* tetragonal Cu2W in I4/mmm, #139, constrained to the TaCu2 lattice: HSEsol lowest optical phonon at the zone centre (negative if imaginary) 136.1 cm⁻¹
* tetragonal InSr2O3Cl in P4/nmm, #129, constrained to the Ba2InO3Cl lattice: DFT (r2SCAN) lowest optical phonon at the zone centre (negative if imaginary) -76.90 cm⁻¹, mean electronic relative permittivity 3.409, long-wavelength refractive index (mean over directions) 1.847, birefringence (extraordinary less ordinary index) -0.056
* orthorhombic Mo2WNb in Imm2, #44: DFT-PBEsol lowest optical phonon at the zone centre (negative if imaginary) 158.8 cm⁻¹, electron-phonon coupling constant λ 0.242, electrons' mean free path at 300 K 19.75 nm
* InAl3P3As in Pmm2, +0.75% biaxial strain in the (001) plane: DFT-PBEsol lowest optical phonon at the zone centre (negative if imaginary) 70.76 cm⁻¹, mean electronic relative permittivity 9.237, long-wavelength refractive index (mean over directions) 3.039
* rhombohedral GaIn2Sc4N7 in R3m, #160: DFT (r2SCAN) lowest optical phonon at the zone centre (negative if imaginary) 67.18 cm⁻¹, mean lattice thermal conductivity at 300 K 6.255 W/(m K), lattice thermal conductivity across the c axis at 300 K 7.174 W/(m K), mean lattice thermal conductivity at 300 K with a single isotope of each element 6.263 W/(m K)
* half-Heusler NiLuSb: DFT-PBEsol lowest optical phonon at the zone centre (negative if imaginary) 161.4 cm⁻¹, mean lattice thermal conductivity at 300 K 12.10 W/(m K), mean lattice thermal conductivity at 300 K with a single isotope of each element 12.30 W/(m K); vs expt.: thermal conductivity 5.9 W/(m K) (polycrystal, 300 K, less the electrons' part, laser flash)
* tetragonal VTiGe in I4/mmm, #139, -0.5% uniaxial strain parallel to [100]: DFT-PBEsol lowest optical phonon at the zone centre (negative if imaginary) 131.7 cm⁻¹
* tetragonal ordered HgS0.5Te0.5 in P-4m2, #115, +3% equibiaxial strain in (001): DFT (r2SCAN) lowest optical phonon at the zone centre (negative if imaginary) 16.79 cm⁻¹
* orthorhombic AlHfNb in Imma, #74: DFT-PBEsol lowest optical phonon at the zone centre (negative if imaginary) -65.98 cm⁻¹
* Au4SiP in R-3m: PET-OMat-S (machine-learned potential) lowest optical phonon at the zone centre (negative if imaginary) 33.38 cm⁻¹
* orthorhombic ZnInPt2 in Pmmm, #47: hybrid DFT (HSE06) lowest optical phonon at the zone centre (negative if imaginary) 70.38 cm⁻¹
* Hf4Nb4InSn in Cmmm: PET-OMat-S (machine-learned potential) lowest optical phonon at the zone centre (negative if imaginary) 63.32 cm⁻¹
* TiAlH6 in R-3: PET-OMat-S (machine-learned potential) (remark: doubtful: it relaxed to a cell whose proportions differ from the given one's by over 8%) lowest optical phonon at the zone centre (negative if imaginary) -175.3 cm⁻¹
* tetragonal GaAlSe5 in I-4, #82, under an applied pressure of 1 GPa: DFT (r2SCAN) lowest optical phonon at the zone centre (negative if imaginary) 93.31 cm⁻¹, mean electronic relative permittivity 9.064, long-wavelength refractive index (mean over directions) 3.011, birefringence (extraordinary less ordinary index) -0.675
* cubic InBa2PO6 in Fm-3m, #225: PET-OMat-S (machine-learned potential) lowest optical phonon at the zone centre (negative if imaginary) 132.9 cm⁻¹
* tetragonal Fe5W3 in P4/mmm, #123: DFT (r2SCAN) lowest optical phonon at the zone centre (negative if imaginary) 81.69 cm⁻¹